First-principles data

1. GeCrTe3, two-dimensional crystal: HSE largest spin moment on one atom 3.442 μB
2. Al5Ti3 [Pmmm, #47]: GGA-PBE density of states within about 0.2 eV of the Fermi level 0.583 states/eV per atom
3. WO2F2 [Pmc21, #26], (100) in-plane biaxial strain of +2%: rev-vdW-DF2 (remark: doubtful) mean electron effective mass 1.03 electron masses
4. ZnSn3SeTe3 [R3m, #160]: GGA-PBE hole mass (harmonic mean over directions) 0.311 m_e
5. NbRuO4 [Cmmm, #65]: MACE-MPA-0 (machine-learned potential) lowest optical phonon at the zone centre (negative if imaginary) -98.91 cm⁻¹
6. ordered Cd0.5Zn0.5Te [P3m1, #156], -3% [11-20] uniaxial strain, lateral dimensions fixed: bond-order (force field) lowest optical phonon at the zone centre (negative if imaginary) 61.04 cm⁻¹
7. Sc2AlN3 [Immm, #71]: GGA-PBE longest distance from Sc to its first shell of neighbours 2.258 Å
8. ordered W0.5Mo0.5S2, two-dimensional crystal: GGA-PBE ionization potential 5.81 eV
9. Ru2CaSrO6 [I-42m, #121]: GGA-PBEsol formation energy -1.87 eV per atom
10. Ga2InAs3 [Imm2, #44], (010) in-plane biaxial strain of +1%: rev-vdW-DF2 (remark: doubtful: the pseudopotential, basis or grid may have caused an error; without LO-TO splitting) highest zone-center phonon frequency 246 cm⁻¹
11. HfO2 [P42/nmc, #137], (001) in-plane biaxial strain of -1.5%: SCAN (remark: doubtful) hole mass (harmonic mean over directions) 1.221 m_e
12. In2Mn3Re3C2 [P-4m2, #115]: r²SCAN (remark: not the ground state; doubtful) energy relative to the P4mm order -11.40 meV/atom
13. OsCa2O4 [Cmce, #64]: MACE-MPA-0 (machine-learned potential) formation energy -2.21 eV per atom
14. B2NP [R3m], on the lattice of B2NAs: GGA-PBE calculated smallest direct gap 0.886 eV
15. AlCaLiF6 [P-31m, #162]: r²SCAN+rVV10 (remark: doubtful: it includes the strain energy of another functional's geometry) energy relative to the P-31c order 356.5 meV/atom
16. Sb2S3, two-dimensional crystal, in-plane εxx = εyy = -1%: HSE electron affinity 4.53 eV
17. CrZrSr2O6 [P4/mmm, #123]: PET-OMat-S (machine-learned potential) lowest optical phonon at the zone centre (negative if imaginary) -150.2 cm⁻¹
18. S [P3221, #154]: PET-MAD-S 1.6 (machine-learned potential) (remark: doubtful: it relaxed to a cell whose proportions differ from the given one's by over 8%) shear modulus (Hill average) 4.84 GPa, Young's modulus (Hill average) 12.59 GPa, elastic constant C11 7.29 GPa, elastic constant C12 3.59 GPa, elastic constant C13 5.77 GPa, elastic constant C33 94.73 GPa [lab value: S (Fddd): Young's modulus 19.5 GPa; S (orthorhombic, Fddd): shear modulus 5.3 GPa (single crystal, 298 K, isotropic aggregate value)]
19. VZrC2 [P4/mmm, #123]: GGA-PBE volume 11.2 Å³ per atom
20. Au2Hf [I4/mmm, #139], at p = 4 GPa: GGA-PBEsol lattice constant a 3.491 Å, lattice constant c 8.609 Å, density 18.12 g/cm³, mean distance to the nearest neighbour 2.850 Å, shortest distance from Hf to its first shell of neighbours 2.860 Å, longest distance from Hf to its first shell of neighbours 2.860 Å [lab value: Au2Hf (MoSi2 type, I4/mmm) at ambient pressure: a = 3.52 Å]
21. AgAu3 [Pmmn, #59]: GGA-PBEsol density of states within about 0.2 eV of the Fermi level 0.340 states/eV per atom
22. Zn2Al2O5 [P63/mmc], at 8 GPa: PET-OMat-S (machine-learned potential) volume 10.1 Å³ per atom
23. GeS, two-dimensional crystal, in-plane εxx = εyy = +1.2%: HSE06@PBE calculated band gap 2.07 eV
24. NdOBr [Cmme], +1.5% uniaxial strain along [100]: MACE-MPA-0 (machine-learned potential) volume 20.8 Å³ per atom [lab value: unstrained NdOBr (P4/nmm): volume 20.49 Å³/atom (diffraction)]
25. MoW3S2Se6 [P3m1, #156], (0001) in-plane biaxial strain of +0.8%: PBE+D3(BJ) mean electron effective mass 0.73 electron masses
26. In6GaTe6Se [R3m]: PET-MAD-S 1.6 (machine-learned potential) bulk modulus 38 GPa
27. TlCu3O2 [R-3m]: SevenNet-l3i5 (machine-learned potential) volume 16.5 Å³ per atom
28. Al2GaScN4 [Cm, #8]: GGA-PBE (remark: without LO-TO splitting) highest zone-center phonon frequency 695 cm⁻¹
29. Ti2SrBaO6 [Pm, #6]: r²SCAN (remark: doubtful) hole mass (harmonic mean over directions) 1.450 m_e
30. SnSiN2O [Cc, #9]: GGA-PBE bulk modulus 74 GPa
31. ZnAl2O4 [Fd-3m], on the lattice of ZnGa2O4: SevenNet-0 (machine-learned potential) shear modulus (Hill average) 75.74 GPa, Young's modulus (Hill average) 190.2 GPa, elastic constant C11 188.6 GPa, elastic constant C12 100.0 GPa, elastic constant C44 108.5 GPa, Poisson's ratio (Hill average) 0.255 [lab value: unstrained ZnAl2O4 (gahnite, Fd-3m): shear modulus 95.1 GPa (Voigt-Reuss-Hill average, Brillouin scattering); unstrained ZnAl2O4 (spinel, Fd-3m): Young's modulus 242 GPa (ceramic, fully dense), C11 295 GPa (single crystal, 298 K, Brillouin scattering), C12 163 GPa (single crystal, 298 K, Brillouin scattering), C44 139 GPa (single crystal, 298 K, Brillouin scattering)]
32. B2 MgAg, in the AgCd lattice: MACE-MPA-0 (machine-learned potential) (remark: without LO-TO splitting) highest zone-center phonon frequency 169 cm⁻¹